Simulation summary

Experimentally, RuGe (P213) has a band gap of 0.15 eV (B20 cubic, ceramic, electrical resistivity). When FeSi-type RuGe is calculated with MN15-L, the calculated bandgap is 0.17 eV.

When NiRb2F5 (P4/mmm) (alternating spin-up and spin-down (110) planes) is calculated with DFT-HSE06, the calculated bandgap is 2.85 eV.

We ran HSE12 on ZnBaSi (P63/mmc) and found that its calculated bandgap is 0.00 eV.

When WCrO3 (R-3c) is calculated with DFT-r2SCAN, the calculated bandgap is 0.00 eV.